{"compound": "Al2AgZr", "space_group": "P4/mmm, #123", "method": "HSE06", "volume per atom [Å^3/atom]": 17.7}
{"compound": "TiSe2 (titanium diselenide)", "space_group": "P6_3mc, #186", "experimental value": "TiSe2 (P-3m1): volume = 21.60 Å³/atom (diffraction)", "method": "LDA", "volume per atom [Å^3/atom]": 20.2}
{"compound": "Ge2Si2C", "space_group": "R3m", "system": "-1.2% biaxial strain in the (0001) plane", "method": "PBEsol", "volume per atom [Å^3/atom]": 16.5}
{"compound": "Sc2TeS", "space_group": "P63/mmc", "system": "-2.4% biaxial strain in the (0001) plane", "method": "SCAN", "volume per atom [Å^3/atom]": 20.4}